First-principles data

triclinic C8H12O4 (space group P-1, No. 2), at a pressure of 4 GPa by HSE06+D3(BJ) -> computed VBM–CBM gap 4.90 eV
CaAlBSnO6 (space group R3) by HSE06 hybrid DFT -> computed VBM–CBM gap 4.73 eV
tetragonal Pt4CaSrSb4 (space group P4mm, No. 99), biaxially strained by +4.5% in the (001) plane by OFR2 -> computed VBM–CBM gap 0.00 eV
trigonal Zn4CdMgSe6 (space group P3m1, No. 156) by PBEsol+D3(BJ) -> computed VBM–CBM gap 0.83 eV
Mn2STe (space group Pmc21), on the lattice of Mg2STe by PBEsol+DMFT -> computed VBM–CBM gap 0.93 eV
trigonal Cu2Ni3Ag (space group P-3m1, No. 164), with the lattice vectors of CoNi3Cu2 by MVS -> computed VBM–CBM gap 0.00 eV
ScZnGaO4 (space group R3m), +2.4% biaxial strain in the (0001) plane by GGA-PBEsol -> computed VBM–CBM gap 2.43 eV
TaS2 (space group Fmm2) by vdW-DF-cx -> computed VBM–CBM gap 0.00 eV
monoclinic AlInY2N4 (space group C2/m, No. 12) by PBE0 -> computed VBM–CBM gap 3.36 eV
hexagonal YbRbSe2 (space group P63/mmc, No. 194), with the lattice vectors of KYbSe2 by TASK (remark: 4f levels left out) -> computed VBM–CBM gap 3.31 eV
orthorhombic Al2V6C (space group Immm, No. 71) by r2SCAN meta-GGA -> computed VBM–CBM gap 0.00 eV
triclinic C22H15Br2O6P (space group P1, No. 1) by HSE06+D3(BJ) -> computed VBM–CBM gap 4.34 eV
tetragonal VMo2Si2 (space group P4/mbm, No. 127), biaxially strained by -2.4% in the (001) plane by LAK -> computed VBM–CBM gap 0.00 eV
rhombohedral HgSnS2 (space group R-3m, No. 166), at a pressure of 1.5 GPa by WC -> computed VBM–CBM gap 0.00 eV
Ge6Si5C5 (space group Cm), at 2 GPa by OFR2 -> computed VBM–CBM gap 0.00 eV
tetragonal Rh6TiHf (space group P4/mmm, No. 123) by r²SCAN+SOC -> computed VBM–CBM gap 0.00 eV
monoclinic Ga3Al3Ag8 (space group Pm, No. 6), Pm chemical order, 67% hetero-pairs by GGA-PBEsol -> computed VBM–CBM gap 0.00 eV
cubic CoTa7 (space group Pm-3, No. 200) by HSE06 hybrid DFT -> computed VBM–CBM gap 0.00 eV
monoclinic Ge4SnSTe2Se2 (space group C2/m, No. 12) by HSE06 hybrid DFT -> computed VBM–CBM gap 0.47 eV
monoclinic Sn8Au2Ag3Co (space group Pm, No. 6) by HSE06 hybrid DFT -> computed VBM–CBM gap 0.00 eV
CsK2Ag3C6 (space group C2/m) by GW (G0W0@HSE06) -> computed VBM–CBM gap 4.73 eV
hexagonal As2O3 (space group P63mc, No. 186) by M08-HX -> computed VBM–CBM gap 5.23 eV [lab value: As2O3 (phase not stated): band gap = 4.0 eV]
orthorhombic CH3Cl3Sn (space group Pnma, No. 62), at a pressure of 6 GPa by PBEsol+D3 -> computed VBM–CBM gap 3.38 eV
tetragonal Ir4Cu3 (space group I4/mmm, No. 139) by PBEsol+DMFT -> computed VBM–CBM gap 0.00 eV
hexagonal TaCsCl3 (space group P63/mmc, No. 194) by r²SCAN+rVV10 -> computed VBM–CBM gap 0.00 eV
cubic Li4HF3 (space group Pm-3m, No. 221), +1.5% uniaxial deformation along [111] by TPSSh -> computed VBM–CBM gap 8.26 eV
Cu2Sb-type AlMnGe (space group P4/nmm, No. 129) by DFT-LDA -> computed VBM–CBM gap 0.00 eV [lab value: band gap = 0 eV (metallic, no gap)]
Ge3Se2S (space group Amm2) by HSE06 hybrid DFT -> computed VBM–CBM gap 0.00 eV
LiNbO3-type MnTiO3 by PBE0 -> computed VBM–CBM gap 3.91 eV
triclinic C4Br4S3 (space group P-1, No. 2), at a pressure of 3 GPa by DD-r²SCANH -> computed VBM–CBM gap 2.84 eV
monoclinic ZrSe3 (space group P21/m, No. 11), biaxially strained by +3% in the (001) plane by HSE06+D3(BJ) -> computed VBM–CBM gap 1.33 eV [lab value: unstrained ZrSe3 (ZrSe3 type, P21/m): optical gap = 1.25 eV]
TaNb2WC4 (space group R3m) by GGA-PBEsol -> computed VBM–CBM gap 0.00 eV